Computed values

Within r2SCAN+rVV10, tetragonal TlInTe2 (space group I4/mcm) is found to have a bulk modulus K of 27 GPa. As measured, it has a bulk modulus of 19.4 GPa (tetragonal TlSe-type (B37), powder, high-pressure synchrotron XRD).
the (331) LiPtAl2 surface (space group Fm-3m) was studied in DFT-PBEsol, where its vacuum work function equals 3.77 eV.
the (110) Co8N surface (space group Fm-3m) was studied in DFT-r2SCAN, where its vacuum work function equals 4.52 eV.
NaSrP (space group P-62m) was studied in derived from diffusion Monte Carlo on cohesion (with LDA's fixed nodes) and from the RPA on formation and cohesion (on r2SCAN's orbitals), where its cohesive energy missed by the RPA equals 0.07 eV per atom.
Within DFT-r2SCAN, CuNi3O6 (space group P1) is found to have a bulk modulus K of 115 GPa.
the (001) Ruddlesden-Popper Sr3Fe2O6 surface was studied in r2SCAN+U, where its IP equals 4.22 eV.
Within DFT-HSE06, Mg2ZnS3 (space group Cc) is found to have a calculated band gap E_g of 4.16 eV.
the (40-3) V8MoTc2 surface (space group C2/m) was studied in DFT-r2SCAN, where its surface formation energy equals 2.96 J/m².